trigonal Hf6N (#162) was studied in r2SCAN, where its volume equals 19.6 Å³/atom. orthorhombic IrThY2 (#62) was studied in r2SCAN, where its volume equals 28.4 Å³/atom. orthorhombic Zr2Ca3O7 (#63) was studied in r2SCAN, where its volume equals 13.7 Å³/atom. SrBi2O4 (C2/m) was studied in r2SCAN, where its volume equals 19.0 Å³/atom. Within r2SCAN, rhombohedral CaNa2Si4 (#166) is found to have a volume of 24.5 Å³/atom. Within r2SCAN, rhombohedral In5CaO8 (#166) is found to have a volume of 14.1 Å³/atom. Within r2SCAN, HfTi4N4 (C2/m) is found to have a volume of 11.1 Å³/atom. Within HSE06, Ba3Te4O11 (P-1) is found to have a volume of 19.1 Å³/atom. As measured, Ba3Te4O11 (P-1) has a volume of 18.23 Å³/atom (diffraction). Within r2SCAN, orthorhombic PtAsS (#29) is found to have a volume of 18.0 Å³/atom. Within PBEsol, monoclinic Ca7GeRu16O48 (#8) is found to have a volume of 12.3 Å³/atom. Within r2SCAN, orthorhombic GaNi2Y2 (#71) is found to have a volume of 18.4 Å³/atom. Within r2SCAN, tetragonal Mn4N3 (#123) is found to have a volume of 10.2 Å³/atom. Mn24ZrSi7O32F16 (Cm) was studied in r²SCAN+U, where its volume equals 12.2 Å³/atom. Within r2SCAN, orthorhombic Mo2TaB2 (#65) is found to have a volume of 11.7 Å³/atom. Within r2SCAN, orthorhombic HfMnCuSe4 (#74) is found to have a volume of 22.2 Å³/atom. trigonal AlCo3Fe2 (#164) was studied in r2SCAN, where its volume equals 11.4 Å³/atom.